Benchmark for monoclinic VS4

Density: calculated: r2SCAN+D3(BJ) 2.884 g/cm³; DFT-r2SCAN 2.62 g/cm³; r2SCAN+D4 2.79 g/cm³; r2SCAN+rVV10 2.83 g/cm³ | experiment: 2.81 g/cm³ (patronite); 2.8 g/cm³ (monoclinic); 2.834 g/cm³ (patronite, calculated from cell, X-ray); 2.82 g/cm³ (patronite)
Volume: calculated: r2SCAN+D4 21.29 Å³/atom; rVV10 21.05 Å³/atom; r2SCAN+rVV10 21.02 Å³/atom; DFT-r2SCAN 22.67 Å³/atom; DFT (LDA) 18.87 Å³/atom; r2SCAN+D3(BJ) 20.58 Å³/atom; rev-vdW-DF2 20.45 Å³/atom | experiment: 20.99 Å³/atom (diffraction)
Band gap: calculated: DSH 1.70 eV; DFT-HSE06 2.47 eV; rVV10 0.83 eV; HSE06+D3(BJ) 1.55 eV; r2SCAN+D3(BJ) 1.03 eV; DFT (LDA) 0.46 eV; DFT-r2SCAN 1.04 eV; GW (G0W0 from HSE06) 1.98 eV; rev-vdW-DF2 0.81 eV; evGW@r2SCAN 1.88 eV; r2SCAN+rVV10 1.37 eV; TM 0.93 eV; r2SCAN+D4 1.41 eV | experiment: 1.0 eV (approximate)